Calculated properties

1. Na2MoF5 (space group P4/mmm, #123): TPSS (remark: not the ground state; doubtful: it includes the strain energy of another functional's geometry) energy of formation -2.32 eV/atom
2. La2PdSi3 (space group Pmm2, #25): r2SCAN+SOC (remark: doubtful: it includes the strain energy of another functional's geometry) energy of formation -0.94 eV/atom
3. CsLiSeO4 (space group F-43m, #216): MACE-MPA-0+D3(BJ) (machine-learned potential) energy of formation -1.60 eV/atom
4. CaMgTe2 (space group Cmcm, #63): HSE energy of formation -1.34 eV/atom
5. HfNbZnC (space group P-3m1, #164): r²SCAN energy of formation -0.52 eV/atom
6. Mg2Pd (space group P-3m1, #164): r²SCAN energy of formation -0.49 eV/atom
7. Ca4Ta2O9 (space group P63/m): GGA-PBEsol energy of formation -3.11 eV/atom
8. ordered Mg0.5Cd0.5S (space group P4/mmm, #123): RPA@r2SCAN energy of formation -1.28 eV/atom
9. TiNbC2 (space group P-6m2, #187): PET-OMAD-S (machine-learned potential) energy of formation -0.54 eV/atom
10. PbWF6 (space group P312, #149): PET-MAD-S 1.6 (machine-learned potential) energy of formation -2.48 eV/atom
11. In7NAs6 (space group R3m, #160): SevenNet-l3i5 (machine-learned potential) energy of formation -0.10 eV/atom
12. Ba2TaSnO6 (space group Fm-3m): r2SCAN+D3(BJ)-ATM energy of formation -2.82 eV/atom
13. TaNb2 (space group Cmmm, #65): PET-MAD-S 1.6 (machine-learned potential) energy of formation -0.01 eV/atom
14. Be2Pb2P3Sb (space group C2): PET-OMat-S (machine-learned potential) energy of formation 0.02 eV/atom
15. Nb3ReS8 (space group R3m): r²SCAN (remark: doubtful: it includes the strain energy of another functional's geometry) energy of formation -1.14 eV/atom
16. AgCu4In (space group F-43m, #216): r²SCAN energy of formation 0.01 eV/atom
17. LaYGaSn (space group Amm2, #38): LDA energy of formation -0.73 eV/atom
18. ordered Cd0.8Zn0.2Se0.2Te0.8 (space group R3m, #160): HSE energy of formation -0.62 eV/atom
19. NaAlSe2 (space group R3m): r2SCAN-L energy of formation -1.10 eV/atom
20. Zr2MoAu (space group P4/mmm, #123): OFR2 energy of formation -0.36 eV/atom
21. LaY2NC2 (space group P-3m1, #164): GGA-PBEsol energy of formation -0.41 eV/atom
22. Na2YScSe4 (space group P2/m, #10): r²SCAN energy of formation -1.92 eV/atom
23. TeO2 (space group P42/mbc, #135): MACE-MPA-0+D3(BJ) (machine-learned potential) energy of formation -1.20 eV/atom; vs expt.: TeO2 (P41212): formation enthalpy = -322.7 kJ/mol
24. MgHg2Te3 (space group Cmc21, #36): GGA-PBEsol energy of formation -0.36 eV/atom
25. Cu3Ge (space group Pm-3m, #221): r²SCAN energy of formation 0.03 eV/atom
26. MgPb4Te3SSe (space group Cm, #8): r²SCAN energy of formation -0.66 eV/atom
27. Ta2VGeSi5 (space group C2): rVV10 (remark: doubtful: it includes the strain energy of another functional's geometry) energy of formation -0.25 eV/atom
28. TiMo2Al (space group F-43m): HSE (remark: doubtful: it includes the strain energy of another functional's geometry) energy of formation -0.21 eV/atom
29. Au2CdGeS3Se (space group Cm): GGA-PBEsol energy of formation -0.21 eV/atom
30. Cu2ZnHfS4 (space group I-42m): rSCAN (remark: doubtful: it includes the strain energy of another functional's geometry) energy of formation -0.96 eV/atom
31. NbNiCuAl (space group F-43m): r²SCAN energy of formation -0.30 eV/atom
32. YBiOS2 (space group Ima2, #46): rev-vdW-DF2 (remark: doubtful: it includes the strain energy of another functional's geometry) energy of formation -1.79 eV/atom